Simulation summary

* hexagonal diyttrium dioxide sulfide [P6$_{3}$/mmc, No. 194]: r2SCAN volume 16.5 Å³ per atom
* Bi2Mg3Cl12 [P312]: r2SCAN+rVV10 volume 24.8 Å³ per atom
* cubic Ca$_{3}$SiO [Pm$\bar{3}$m, No. 221]: r2SCAN volume 20.7 Å³ per atom; vs observed: Ca3SiO (Pnma): volume 20.98 Å³/atom (diffraction)
* trigonal CsZrNi$_{2}$P$_{2}$ (cesium zirconium nickel phosphide) [P$\bar{3}$m1, No. 164]: r2SCAN volume 19.6 Å³ per atom
* tetragonal Sr$_{2}$GaNbO$_{6}$ (strontium gallium niobium oxide) [I4/m, No. 87]: r2SCAN volume 12.3 Å³ per atom
* inverse perovskite lithium strontium hydride [Pm$\bar{3}$m, No. 221]: r2SCAN+rVV10 volume 10.8 Å³ per atom
* Zr2Rh2In [P4/mbm]: r2SCAN volume 18.7 Å³ per atom
* trigonal cesium hexafluorotitanate(IV) [P$\bar{3}$m1, No. 164]: r2SCAN volume 18.5 Å³ per atom; vs observed: volume 18.59 Å³/atom (295 K, diffraction)